Simulation summary

According to rSCAN, V$_{Ba}$ (q = 0) in Ba4 Sb3 (I$\bar{4}$3d) (28-atom host supercell) has a DOS within ~0.4 eV of E$_{F}$ of 0.998 states/eV per atom. At the PBEsol level, the (100) surface plane of Cu1 Ni1 Pt1 Ta1 (I$\bar{4}$m2) (5.7 Å thick film) shows a surface energy of 2.68 J m⁻². At the HSE06 level, the (100) surface plane of Ir1 La4 Ru1 (Cmmm) (9.4 Å thick film) shows a computed electronic band gap of 0.00 eV. At the HISS level, the (100) surface of Rb2TiCl4Br2 (I4/mmm) (10.7 Å film) (remark: doubtful: it includes the strain energy of another functional's geometry) shows a surface energy of 0.08 J m⁻². At the optB88-vdW level, the (11-20) surface of θ-TaN (P-6m2) (8.8 Å film) shows a DOS within ~0.2 eV of E$_{F}$ of 0.519 states/eV per atom. At the HSE06 level, At3 Cs1 K2 (P$\bar{3}$m1) shows a cell volume per atom of 53.7 Å3/atom. At the r2SCAN level, Se$_{Te}$ (site 2 of 2) in Sn1 Te2 Y3 (C2/c) (substituted fraction x = 1/12) shows a substitutional energy of -0.70 eV. According to OFR2, V$_{Sb}$ (q = 0) in Sb1 Sc2 Te1 (R$\bar{3}$m) (28-atom supercell, referenced to the pure elements) (remark: doubtful: it includes the strain energy of another functional's geometry) has a formation energy E$_{f}$ of 3.61 eV. According to PBEsol, Al1 As1 Ga2 P2 (C222$_{1}$) has a static ε$_{r}$ of 12.6. At the optB88-vdW level, C1 Nb1 Ru1 Zr1 (P$\bar{6}$m2) shows a DOS within ~0.4 eV of E$_{F}$ of 0.635 states/eV per atom. According to PBEsol, nickel tungstate (P2/c) has a unit-cell parameter a of 4.532 Å, a cell parameter along the b axis of 5.625 Å and a c lattice constant of 4.907 Å. Measurements on it find a = 4.599, b = 5.661, c = 4.907 Å (powder, on the paper's own axes). According to PBEsol, the (110) surface plane of Ge1 Ru5 Si4 (P4/mmm) (4.1 Å thick film) has a workfunction of 4.84 eV. According to HSE12, a neutral Te vacancy in Ag2InGaTe4 (I-42m) (32-atom cell) has a computed largest gap near E$_{F}$ of 1.211 eV and a computed occupied-unoccupied gap of 1.211 eV. When AgGa0.5In0.5Te2 (alloy, I-42d) is measured, the band gap is 1.14 eV (film, optical absorption). At the M11-L level, Mo1 W3 (P4/mmm) shows a DOS within ~0.4 eV of E$_{F}$ of 0.364 states/eV per atom. At the PBEsol level, Ca$_{i}$ (q = 0) in Al2 Ca1 Pd1 Pt1 (P4/nmm) (30-atom host supercell) shows a DOS within ~0.4 eV of E$_{F}$ of 0.455 states/eV per atom. At the HSE06 level, Sn substituting for Ga in Ba5InGa2 (Fmmm) (1 in 8) shows a DOS within ~0.4 eV of E$_{F}$ of 0.850 states/eV per atom.